DFT results

With PBEsol+SOC, we obtain for a 2D slab of Sc2SeTe2 (remark: doubtful) an electron affinity (EA) of 4.78 eV.

With MACE-MPA-0 (machine-learned potential), we obtain for CeNi4Pb (space group Cmmm) a minimum optical phonon frequency ω_min at the Γ point (imaginary modes negative) of 31.16 1/cm.

Calculations on TiSiC2 (space group R3m) (-1% uniaxial strain parallel to [0001]) with DFT-PBE yield a volume per atom of 11.8 Å³/atom.

As measured, SiO2 (P3221) has a formation enthalpy of -910.94 kJ/mol, or -3.1471 eV/atom (alpha, 298 K). With WC, we obtain for α-quartz SiO2 (remark: doubtful: it includes the strain energy of another functional's geometry) a formation energy of -2.77 eV per atom.

Calculations on Ru5Cu2Al3 (space group P2/m) (at 20 GPa) with DFT-PBEsol yield an electronic DOS in a window of about ±0.2 eV centered on the Fermi energy of 0.929 states/eV per atom.

Calculations on GePb3C3Sn (space group R3m) with DFT-PBEsol yield a mass per unit volume of 8.560 g/cc, an average nearest-neighbor distance of 2.297 Å, a length of lattice vector a of 3.583 Å, a c-axis length of 44.44 Å and an average first-shell bond length around the Pb site of 2.268 Å.

When HfO2 (monoclinic, P21/c) is measured, the smallest direct gap is 5.61 eV (powder, 300 K, diffuse reflectance). With DFT (LDA), we obtain for ferroelectric orthorhombic HfO2 a computed minimum vertical band gap of 4.472 eV.

Calculations on HfTiGe2 (space group Pmma) (under biaxial strain of +1.2% in the (001) plane) with DFT-PBEsol yield a volume per atom of 17.0 Å³/atom.

Calculations on MnFe2Pd4Ni5 (space group Pmm2) (-1.2% biaxial strain in the (100) plane) with DFT-PBEsol yield a volume per atom of 12.1 Å³/atom.

Calculations on L12 Pd3Au with DFT (LDA) (remark: doubtful) yield a Fermi velocity averaged over the Fermi surface of 2.438 10⁵ m/s.

With PET-OMat-S (machine-learned potential), we obtain for RuNiAl2 (space group P4/mmm) ((001)-plane biaxial strain: +3%, cell clamped out of plane) a strain energy of 26.28 meV per atom and a mean in-plane stress σ_∥ (positive = tensile) of 10.24 GPa.

Calculations on RbMnTe2 (space group I-4m2) (+2% biaxial strain in the (100) plane) with DFT-PBEsol yield a magnetic moment per atom of 1.00 μB/atom.

With DFT (LDA), we obtain for VS2 (space group P-3m1) (under biaxial strain of +1.2% in the (0001) plane) a minimum optical phonon frequency ω_min at the Γ point (imaginary modes negative) of 264.7 1/cm.

Experimentally, unstrained TaS2 (2H, P63/mmc) has a highest zone-centre phonon of 400 cm⁻¹ (Raman spectroscopy). Calculations on 1T-TaS2 (space group P-3m1) (+1% uniaxial strain along [1-100]) with DFT (LDA) (remark: without LO-TO splitting) yield an ω_max(Γ) of 381 1/cm.

Calculations on TaNbS2Te2 (space group P-6m2) (+1.5% biaxial strain in the (0001) plane) with PBE+D3(BJ) yield a strain along the (0001) plane normal of -0.927 %.

Calculations on InGaPAs (space group R3m) (+3.6% biaxial strain in the (0001) plane, other dimensions held) with DFT-r2SCAN yield a strain energy of 30.26 meV per atom and a mean in-plane stress σ_∥ (positive = tensile) of 5.096 GPa.

Calculations on ScTi6Ta (space group P-6m2) with DFT-PBE yield a volume per atom of 18.1 Å³/atom.

With DFT-PBEsol, we obtain for LaScB2O6 (space group R-3) a volume per atom of 11.7 Å³/atom.

When unstrained Ta2O5 (Pmmm) is measured, the volume is 12.73 Å³/atom (diffraction). With PET-MAD-S 1.6 (machine-learned potential), we obtain for Ta2O5 (space group Cmmm) (+2.25% biaxial strain in the (001) plane) a volume per atom of 14.4 Å³/atom.

In experiments on As2S3 (P21/c), the volume is 23.14 Å³/atom (diffraction). With PBE+D4, we obtain for As2S3 (space group C2/m) a volume per atom of 20.3 Å³/atom.

Calculations on Co3NiCu4 (space group C2) (under biaxial strain of -1% in the (100) plane) with DFT-PBEsol yield a magnetic moment per atom of 0.62 μB/atom.

Calculations on FePtNi (space group P3m1) (under biaxial strain of +1.6% in the (11-20) plane) with MACE-MPA-0 (machine-learned potential) yield a volume per atom of 13.5 Å³/atom.

Calculations on Zr9Co7In14 (space group Fm-3m) with DFT-PBE yield a length of lattice vector a of 13.36 Å.

Calculations on Ir2B3 (space group C2/m) with DFT-r2SCAN yield a shortest B–X distance (X in the first shell) of 1.814 Å and a maximum distance from B to its first-shell neighbors of 2.264 Å.